## Zn8ScY3 (space group R3m, no. 160)
r2SCAN results
width of hyperbolic range: 0.00 eV
mean interband ε2 from 800 to 2500 nm: 52

## CuPd8Te2 (space group Immm, no. 71)
r2SCAN results
reflectance (450 nm): 54 %
reflectance (550 nm): 60 %
reflectance (633 nm): 62 %
reflectance (650 nm): 63 %

## Ir2RhLa5 (space group Cmcm, no. 63)
r2SCAN results
plasma frequency: 2.28 eV
rms Fermi velocity: 3.20 ×10⁵ m/s
resistivity times mean free path: 33.4 ×10⁻¹⁶ Ω m²
lowest plasma frequency: 1.09 eV
highest plasma frequency: 2.71 eV
resistivity times mean free path along best axis: 24.3 ×10⁻¹⁶ Ω m²

## Ga2PtHf (space group Cmcm, no. 63)
r2SCAN results
bulk modulus: 161 GPa

## CoAl2 (space group P4/mmm)
r2SCAN results
interband ε2 (3 eV): 8.0
interband ε2 (5 eV): 13

## C12H2F8N2S4 (space group P21/c, no. 14)
r2SCAN+rVV10 results
field gradient Vzz (H): 3.28 ×10²¹ V/m²
field gradient's asymmetry (H): 0.19
quadrupole coupling size (H): 0.227 MHz
highest NQR line (H): 0.181 MHz
field gradient Vzz (N): -9.74 ×10²¹ V/m²
field gradient's asymmetry (N): 0.43

## MnCu6Au5 (space group Immm)
r2SCAN results
mean Bader charge (Mn): 0.89 e
mean Bader charge (Cu): 0.25 e
mean Bader charge (Au): -0.47 e

## Co3Fe2Si (space group Cmmm, no. 65)
r2SCAN results
colour CIELAB (L*): 77
colour CIELAB (a*): 0.00
colour CIELAB (b*): -1
colour CIELAB (C*): 1

## Cu2C4N2H4SI2 (space group P-1)
r2SCAN+rVV10 results
field gradient Vzz (S): 18.9 ×10²¹ V/m²
field gradient's asymmetry (S): 0.41
quadrupole coupling size (S): 31.8 MHz
highest NQR line (S): 16.3 MHz

## Ca3CuAl3Sn2 (space group P-62m)
r2SCAN results
electrons per atom (filled shells, Cu 3d): 9.7
band centre from the Fermi level (filled shells, Cu 3d): -3.31 eV
electrons per atom (filled shells, Al 3p): 2.5
band centre from the Fermi level (filled shells, Al 3p): -2.94 eV
electrons per atom (filled shells, Sn 5s): 1.5
band centre from the Fermi level (filled shells, Sn 5s): -7.46 eV

## Ba6Pt2Au (space group P-31m)
r2SCAN+rVV10 results
reflectance (450 nm): 35 %
reflectance (550 nm): 50 %
reflectance (633 nm): 56 %
reflectance (650 nm): 56 %

## AuRhHf2 (space group P4/mmm, no. 123)
r2SCAN results
energy of formation: -0.7 eV/atom

## WFeCa2O6 (space group P1, no. 1)
r2SCAN+U shifted to the HSE06 gap results
refractive index at long wavelengths: 2.20
electronic permittivity: 4.85
refractive index at 589 nm: 2.39
birefringence at long wavelengths: 0.073
birefringence at 589 nm: 0.199
onset of direct absorption at 1 per μm: 2.32 eV

## AlBaSi5O2N7 (space group P1, no. 1)
r2SCAN results
elastic constant (C45): 0.5 GPa
elastic constant (C46): -1.9 GPa
elastic constant (C56): -30.5 GPa

## GaNiLa (space group P21/c, no. 14)
r2SCAN results
volume: 21 Å³/atom
lab value: volume 20.64 Å³/atom (diffraction)

## Ca2Mg3Zn (space group P63/mmc)
r2SCAN results
absorption of a small sphere in water (400 to 700 nm): 25 μm²/μm³
absorption of a small sphere in water (700 to 1350 nm): 3.1 μm²/μm³

## PtLa2As (space group Cmcm, no. 63)
r2SCAN+rVV10 results
permittivity at 633 nm (ε1): 8.7
permittivity at 633 nm (ε2): 16

## Rh6Cr5Sb (space group C2/m, no. 12)
r2SCAN results
sizes of spin moments (with spin-orbit coupling, Cr): 2.94 μB

## Ga2Au8Mg (space group P-1, no. 2)
r2SCAN results
elastic constant (C11): 167 GPa
elastic constant (C12): 115 GPa
elastic constant (C13): 102 GPa
elastic constant (C22): 128 GPa
elastic constant (C23): 110 GPa
elastic constant (C33): 162 GPa

## BaCo2Ge2 (space group Fddd)
r2SCAN results
elastic constant (C11): 100 GPa
elastic constant (C12): 39.7 GPa
elastic constant (C13): 62.3 GPa
elastic constant (C22): 147 GPa
elastic constant (C23): 60.2 GPa
elastic constant (C33): 125 GPa

## CaNaP3O9 (space group P-1, no. 2)
r2SCAN results
field gradient Vzz (Na): -0.97 ×10²¹ V/m²
field gradient's asymmetry (Na): 0.79
quadrupole coupling size (Na): 2.44 MHz
highest NQR line (Na): 1.34 MHz
field gradient Vzz (Ca): 2.20 ×10²¹ V/m²
field gradient's asymmetry (Ca): 0.39

## Al3EuCeO7 (space group Cmm2, no. 35)
r2SCAN+U results
energy above hull: 0.0 meV/atom
density: 5.00 g/cm³

## H6O2HfF6 (space group C2/c, no. 15)
r2SCAN+rVV10 results
distance to the next valence band: 0.00 eV

## Ac6OsO12 (space group R-3)
HSE06 results
computed band gap: 1.5 eV